compound  symmetry  case  functional  remark  result  measured
Mn₂IrGe  #216  Sb replacing Ge (Sb(Ge)), 25% Sb substitution  DFT (PBEsol)  -  density of states within about 0.4 eV of the Fermi energy 0.734 states/eV per atom; spin polarisation near the Fermi level 78.98 %; net spin magnetization integrated over the cell 13.02 μ_B; maximum local spin moment 3.048 μ_B  -
T2-MgAl2C2  P-3m1  -  PBEsol+D3  -  calculated largest gap near E_F 1.630 eV; calculated energy gap between occupied and unoccupied states 1.630 eV  -
LaPd₂Al₂(100) surface  #129  d_slab = 4.4 Å  DFT (PBEsol)  -  E_surf 1.31 J m⁻²  -
CdZnSe2  R3m  (11-20) surface, 4.2 Å film  HSE06@PBE  -  calculated minimum direct band gap 2.949 eV  bulk CdZnSe2 (alloy, F-43m): band gap = 2.1 eV (experimental value quoted from Adachi's 2009 compilation)
Ca₂Mg₃In  #166  -  DFT (PBEsol)  -  density of states within about 0.4 eV of the Fermi energy 0.614 states/eV per atom  -
Zn₄Cd₄S₄Se₃Te  #6  -  DFT (PBE)  -  crystallographic density D_x 4.920 g/cc; mean nearest-neighbor separation 2.476 Å; a 7.227 Å; length of lattice vector b 4.146 Å; lattice constant c 13.74 Å; lattice angle β of the conventional cell 99.32 degrees  -
Ge3SiO8  C2  neutral Si-on-Ge antisite (site 1 of 2), 24-atom cell  HSE06@PBE  -  calculated largest gap near E_F 5.971 eV; calculated energy gap between occupied and unoccupied states 5.971 eV  -
Al5Sb2PAs2  Cm  -  DFT (PBEsol)  -  formation energy from the elements -0.30 eV/atom  -
ordered Ta₀.₆Nb₀.₄Si  #71  -  optB88-vdW  -  formation energy from the elements -0.07 eV/atom  -
CdGePAs  R3m  -  DFT (PBEsol)  without LO-TO splitting  ω_max(Γ) 303 cm⁻¹  -
IrPtGe₂(100) surface  #31  d_slab = 5.5 Å  DFT (PBEsol)  doubtful  density of states within about 0.2 eV of the Fermi energy 0.520 states/eV per atom  -
InGaSeTe  Cm  sheet, 3 layers  HSE06@PBE  -  calculated minimum direct band gap 1.609 eV  -
W₃TiSi₂C₆  #157  -  r2SCAN meta-GGA  doubtful: the cell and its end members may not have kept one structure  E_mix (ref. WSiC₂ and WTiC₂, both P3m1) 215.5 meV/atom  -
TaWSi₄  #65  -  SevenNet-0 (machine-learned potential)  -  formation energy from the elements -0.38 eV/atom  -
TlBiSeTe  R3m  (11-20) surface, 8.7 Å film  DFT (PBEsol)  -  E_surf 0.35 J m⁻²  -
ordered Zr₀.₂₅Ti₀.₇₅N(010) surface  #12  d_slab = 6.1 Å  DFT (PBEsol)  -  mean nearest-neighbor separation 2.007 Å; film thickness measured between the outermost atomic centers 4.572 Å; minimum nearest-neighbour distance 1.923 Å  -
wurtzite cadmium monosulfide(112̄0) surface  -  d_slab = 8.4 Å  DFT (PBE)  -  E_surf 0.31 J m⁻²  -
Ba₄Zr₂HfPbO₁₂  #139  -  DFT (PBE)  doubtful  hole effective mass (harmonic mean over directions) 1.846 mₑ  -
Ag₂Ti₃TeP₆O₂₄  #146  -  DFT (PBEsol)  -  hole effective mass (harmonic mean over directions) 3.293 mₑ  -
InGaO3  R-3  (0001) surface, 14.3 Å film  DFT (PBEsol)  -  calculated minimum direct band gap 1.533 eV  bulk InGaO3 (β-Ga2O3 type, C2/m): band gap = 3.3 eV (approximate)
wolframite nickel tungsten oxide(001) surface  -  d_slab = 7.3 Å  DFT-LDA  doubtful  mean nearest-neighbor separation 1.825 Å; minimum nearest-neighbour distance 1.746 Å  -
ReMoO₆  #99  -  DFT (PBE)  -  density of states within about 0.4 eV of the Fermi energy 0.176 states/eV per atom  -
Fe₇Co  #229  -  WC  -  magnetic moment per atom 2.27 μ_B/atom  -
Ga₂AlN₂As  #156  -  DFT (PBEsol)  -  a 3.349 Å; lattice constant c 8.733 Å  -